Calculations on CoGa$_{3}$ [No. 136] with DFT-LDA yield a ΔE$_{f}$ of -0.32 eV/atom. Experiment gives CoGa3 (P42/mnm) a formation enthalpy of -117.6 kJ/mol (powder, 298 K, direct synthesis calorimetry).

Calculations on DyVO$_{4}$ (dysprosium vanadate) [No. 141] with MS2 yield a cell length a of 7.110 angstrom and a lattice constant c of 6.253 angstrom. Measurements on DyVO4 (I41/amd) find a = 7.12, c = 6.29 Å (powder XRD).

With vdW-DF3-opt2, we obtain for L12 ZrRh$_{3}$ a cell length a of 3.929 angstrom. In the lab, it shows a = 3.92 Å (diffraction).

With r2SCAN+rVV10, we obtain for Ga$_{4}$SnS$_{7}$ [No. 7] a calculated min. direct gap of 3.00 eV. Experiment gives Ga4SnS7 (Pc) a band gap of 3.1 eV (monoclinic).

With HSEsol, we obtain for K$_{2}$Mn(SO$_{4}$)$_{2}$·2H$_{2}$O [No. 2] (remark: in its own antiferromagnetic order) a magnetic moment of 0.00 Bohr magnetons per atom.

Calculations on K3SmGa3B12S12I [P6322] with AM05 yield an average volume per atom of 21.1 Å³ per atom. Measurements on it find a volume of 21.05 Å³/atom (293 K, diffraction).

With r2SCAN+rVV10, we obtain for beta-iron disilicide a speed of sound for longitudinal waves of 8.85 km s⁻¹, a S-wave velocity V$_{S}$ of 5.41 km s⁻¹ and a Debye temperature T$_{D}$ of 773 K. In the lab, FeSi2 (Cmce) shows a Debye temperature of 613 K (calorimetric).

Calculations on skutterudite cobalt triarsenide [No. 204] with RPBE yield a calculated energy band gap of 0.00 eV. When it is measured, the band gap is 0.18 eV (polycrystal, approximate, thermal activation, hot-pressed, Hall coefficient vs temperature).

Calculations on L12 ScPt$_{3}$ [No. 221] with MACE-MPA-0 (a learned potential that was trained on PBE), at its own relaxed structure and not DFT's yield an average volume per atom of 16.2 Å³ per atom. As measured, it has a volume of 15.50 Å³/atom (diffraction).

Calculations on rhombohedral antimony telluride [No. 166] with OFR2 yield a cell length a of 4.264 angstrom and a lattice constant c of 31.374 angstrom. As measured, it has a = 4.256, c = 30.363 Å (rhombohedral tetradymite, 300 K, hexagonal setting, powder XRD).

Calculations on rock-salt EuS [Fm-3m] with r2SCAN+D3 (remark: without LO-TO splitting) yield an ω$_{max}$(Γ) of 205 cm^-1. When it is measured, the zone-centre TO phonon is 178 cm⁻¹ (300 K).

Calculations on CuN3 [I41/a] with optB88-vdW yield an average volume per atom of 12.9 Å³ per atom.

With vdW-DF3-opt2, we obtain for monoclinic magnesium tungstate a C$_{33}$ of 281 GPa, a C$_{44}$ of 76.2 GPa and a C$_{66}$ of 46.2 GPa.

Calculations on CeSi [Pnma] with optB88-vdW yield a μ$_{spin}$(Ce) of 0.76 μB.

With mTASK, we obtain for antifluorite Na2Se [Fm-3m] (on the r2SCAN+rVV10 structure) a calculated energy band gap of 5.65 eV.

Calculations on portlandite calcium hydroxide with GGA-PBE yield a frequency of the highest optical mode at Γ with LO–TO splitting of 3713 cm^-1.

Calculations on cadmium germanium phosphide chalcopyrite with r2SCAN+D4 yield a static k value of 13.0. Experimentally, it has a static permittivity of 12.02 (chalcopyrite).

With r²SCAN, we obtain for K$_{2}$Mo$_{2}$O$_{7}$ (potassium dimolybdate) [No. 2] a high-frequency dielectric constant of 3.14.

Calculations on Sr(OH)$_{2}$ (strontium hydroxide) [No. 62] with HSE06+D3 yield a calculated energy band gap of 6.07 eV.

Calculations on siderite (iron carbonate) [No. 167] with B3LYP (remark: of the electrons alone, at long wavelengths) yield a refractive index of 1.80 and a n$_{max}$ − n$_{min}$ of 0.223. In experiments on it, the refractive index is 1.79 (siderite, at 589 nm, mean of principal indices) and the size of the birefringence is 0.242 (siderite, at 589 nm, uniaxial negative).

Calculations on LaVI$_{5}$O$_{16}$ [No. 14] with r²SCAN yield a ΔE$_{f}$ of -1.03 eV/atom.

Calculations on Heusler Co$_{2}$FeGe [No. 225] with PBE+D3 yield a cell length a of 5.678 angstrom. In experiments on it, a = 5.743 Å.

With vdW-DF-cx, we obtain for LaIn$_{3}$ [No. 221] an average volume per atom of 26.2 Å³ per atom.

Calculations on rock-salt ytterbium monoselenide [No. 225] with r2SCAN-L yield a ΔE$_{f}$ of -2.13 eV/atom. When YbSe (Fm-3m) is measured, the formation enthalpy is -443.9 kJ/mol (298 K).